{"formula": "LaAlO₃", "sg": "#74", "xc": "LAK", "average volume per atom [Å³ per atom]": 11, "observed": "LaAlO3 (Pm-3m): volume 11.11 Å³/atom (diffraction)"}
{"formula": "CuZn", "sg": "#166", "xc": "PBE", "DOS near E_F (about ±0.2 eV) [states/eV per atom]": 0.273, "Fermi velocity averaged over the Fermi surface [10⁵ m/s]": 11.51}
{"formula": "Al3P2As", "sg": "Imm2", "case": "(010) surface, 11.7 Å film", "xc": "PBEsol", "surface energy σ [J/m2]": 1.0}
{"formula": "antifluorite Na₂S", "case": "(111) face, thickness t = 11.3 Å", "xc": "r2SCAN", "CBM depth below vacuum [eV]": 1.2}
{"formula": "SnCSi₁₄", "sg": "#111", "case": "neutral silicon vacancy (site 5 of 5), 32-atom host supercell, chemical potentials taken from the elemental phases", "xc": "r2SCAN", "remark": "doubtful: it includes the strain energy of another functional's geometry", "defect formation energy [eV]": 2.0}
{"formula": "ordered Ga₀.₅Al₀.₅Sb", "sg": "#160", "case": "(11-20) face, thickness t = 4.4 Å", "xc": "HSE06@PBE", "CBM depth below vacuum [eV]": 3.6}
{"formula": "ordered Ga₀.₅Al₀.₅N", "sg": "#123", "case": "(110) face, thickness t = 10.3 Å", "xc": "PBE0@PBE", "calculated electronic band gap [eV]": 2.6}
{"formula": "TiSnO₄", "sg": "#65", "case": "(010) face, thickness t = 13.4 Å", "xc": "PBE", "CBM depth below vacuum [eV]": 5.5}
{"formula": "ordered GaSe₀.₅S₀.₅", "sg": "#12", "case": "isolated sheet, 2-layer slab", "xc": "HSE06@PBE", "calculated electronic band gap [eV]": 2.6}
{"formula": "AlGaMgO₄", "sg": "#160", "case": "(11-20) face, thickness t = 6.3 Å", "xc": "PBEsol", "calculated minimum direct energy gap [eV]": 2.573}
{"formula": "β-BiI", "xc": "r²SCAN+D3(BJ)", "a-axis length [Å]": 14.84, "b-axis length [Å]": 4.373, "c [Å]": 10.62, "∠(a, c) of the conventional cell [degrees]": 108.4, "observed": "a = 14.251, b = 4.43, c = 19.976 Å (single crystal, 300 K, single-crystal X-ray diffraction, on the paper's own axes)"}
{"formula": "ordered Al₀.₅Ga₀.₅Cl₃", "sg": "#5", "case": "isolated sheet, 2-layer slab", "xc": "PBE+D3(BJ)", "cleavage energy E_cl [J/m2]": 0.2}